DFT (LDA) predicts that InGaAl2S6 (Cm) (remark: doubtful) has an electron effective mass of 0.34 mₑ. DFT-PBEsol predicts that wurtzite AlN (P63mc) has a bulk elastic modulus of 202 GPa. Experimentally, it has a bulk modulus of 220 GPa (wurtzite). DFT-r2SCAN predicts that CdSnO3 (R32) (-1.5% biaxial strain in the (0001) plane) (remark: doubtful) has a hole effective mass (harmonic mean over directions) of 1.531 mₑ. DFT-PBEsol gives Pt4Pd (C2/m) (-1% isotropic strain within the (001) plane) a longest Pt bond length in the first coordination shell of 2.790 Å and a strain component in the direction normal to (001) of 1.364 %. DFT-PBEsol gives Ba2CrReO6 (Fm-3m) (at the lattice parameters of Sr2CrReO6) (remark: doubtful) a N(E) within ~0.2 eV of EF of 0.242 states/eV per atom, a spin polarisation in the vicinity of the Fermi level of -98.99 % and a maximum spin magnetic moment on a single atom of 2.117 μB. DFT (LDA) predicts that AuO2F6 (P-1) (remark: doubtful: the average over energy may be far from the value at the Fermi level itself, and can even change the other way) has a N(E) within ~0.2 eV of EF of 0.942 states/eV per atom. PET-MAD-S 1.6 (machine-learned potential) gives Cd6S3SeTe2 (P3m1) a lowest zone-center optical phonon frequency (negative if imaginary) of 20.48 cm^-1. WC gives C54 TiSi2 (Fddd) (+2% isotropic strain within the (001) plane) a N(E) within ~0.2 eV of EF of 0.352 states/eV per atom. PBE+D3(BJ) predicts that wurtzite ZnS has a mean atomic volume of 20 Å3/atom. As measured, it has a volume of 19.81 Å³/atom (diffraction). DFT-PBEsol gives In3Al2As5 (Cm) (+0.75% isotropic strain within the (001) plane) a calculated bandgap energy of 0.4 eV. r2SCAN+D3(BJ) predicts that TiMoS4 (P-6m2) (+1.5% shear deformation between [11-20] and [1-100]) has an elastic strain energy of 0.838 meV atom⁻¹ and a σ_shear of 0.989 GPa. DFT (LDA) predicts that a sheet of ZrS2 (-0.75% uniaxial strain along a shortest lattice vector) has an average nearest-neighbour interatomic distance of 2.524 Å, a vertical distance between the top and bottom atoms of 2.891 Å, a minimum distance from Zr to its nearest neighbors of 2.524 Å, a longest Zr bond length in the first coordination shell of 2.529 Å and a transverse in-plane strain ε_trans of 0.141 %. r2SCAN+D3(BJ) predicts that Ga7AlP8 (P-4m2) (-2.4% isotropic strain within the (001) plane) has a hole effective mass (harmonic mean over directions) of 0.252 mₑ, an elastic strain energy of 11.51 meV atom⁻¹ and an average in-plane stress (tensile positive) of -3.951 GPa. DFT-r2SCAN gives ScTe (P63/mmc) (under uniaxial strain of +1.5% in the [11-20] direction) a N(E) within ~0.2 eV of EF of 0.571 states/eV per atom, an elastic strain energy of 1.034 meV atom⁻¹ and a tension-positive uniaxial stress of 0.927 GPa. DFT-PBEsol gives InBSeF4 (F-43m) (remark: doubtful) a N(E) within ~0.2 eV of EF of 0.087 states/eV per atom. MACE-MPA-0 (machine-learned potential) predicts that BaCaTi2O6 (P4/mmm) (under 12 GPa) has a mean atomic volume of 12 Å3/atom. PET-OMAD-S (machine-learned potential) predicts that WTiAl10 (P312) has a mean atomic volume of 15 Å3/atom. PBE+D3(BJ) predicts that MoSSe (P3m1) has a mean atomic volume of 18 Å3/atom. PET-MAD-S 1.6 (machine-learned potential) gives Ta3VO10 (Pm) a mean atomic volume of 13 Å3/atom. DFT-PBEsol predicts that MgScS2I (I-4m2) has a Debye temperature (elastic) of 233.5 K. PET-OMat-S (machine-learned potential) gives α-SnSe (Pnma) (remark: doubtful: it includes the strain energy of another functional's geometry) a ΔEf of -0.4 eV atom⁻¹. Measurements on it find a formation enthalpy of -88.7 kJ/mol. mBJ gives MgZn4S4Se (R3m) an electron effective mass of 0.27 mₑ. WC predicts that ReVS4 (P-6m2) has a N(E) within ~0.2 eV of EF of 0.817 states/eV per atom. r2SCAN+rVV10 gives GePbC (P3m1) a N(E) within ~0.2 eV of EF of 0.297 states/eV per atom. DFT-PBE gives Mg6SnZnSe8 (C2/m) (-2% isotropic strain within the (001) plane) a unit cell dimension a of 13.38 Å, a length of lattice vector b of 7.719 Å, a unit-cell edge length c of 6.897 Å, a density of 4.738 g/cm3, an average nearest-neighbour interatomic distance of 2.725 Å and a minimum distance from Se to its nearest neighbors of 2.688 Å. DFT-r2SCAN predicts that PtNi3Ge2Si2 (Pm) has a N(E) within ~0.2 eV of EF of 0.303 states/eV per atom. revPBE predicts that Pd (Fm-3m) has a N(E) within ~0.2 eV of EF of 2.273 states/eV per atom, a mean carrier speed at the Fermi energy of 2.685 10⁵ m/s, a Voigt–Reuss–Hill shear modulus of 39.63 GPa, a Young's modulus E in the Hill approximation of 109.5 GPa, a stiffness matrix element C11 of 181.7 GPa and a stiffness matrix element C12 of 139.5 GPa. When it is measured, the shear modulus is 43 GPa (polycrystal), the Young's modulus is 124 GPa (fcc), the C11 is 234.1 GPa and the C12 is 176.1 GPa (fcc, 0 K). BLYP gives NbFeBi (F-43m) (on the lattice of NbFeSb) a maximum spin magnetic moment on a single atom of 0.000 μB, a Hill-averaged Poisson ratio of 0.350, a longitudinal acoustic velocity (polycrystalline average) of 4.808 km s⁻¹, a vt (polycrystal) of 2.307 km s⁻¹ and a Debye temperature (elastic) of 292.3 K. DFT-PBEsol predicts that Ge4SeSTe2 (P2/m) has a density of 5.958 g/cm3, an average nearest-neighbour interatomic distance of 2.788 Å, a unit cell dimension a of 6.931 Å, a length of lattice vector b of 4.024 Å, a unit-cell edge length c of 6.966 Å and an interaxial angle β in the conventional cell of 109.6 deg. Stillinger-Weber (force field) predicts that Zn7S4Se3 (R3m) has a stiffness matrix element C44 of 29.32 GPa. DFT-HSE06 gives In3GaN4 (Cm) (biaxially strained by +2.4% in the (001) plane, cell otherwise fixed) a calculated bandgap energy of 0.7 eV. CHGNet 0.3.0 (machine-learned potential) gives Hf2CN (R-3m) (under uniaxial strain of +1% in the [0001] direction) an elastic strain energy of 1.115 meV atom⁻¹ and a tension-positive uniaxial stress of 2.523 GPa.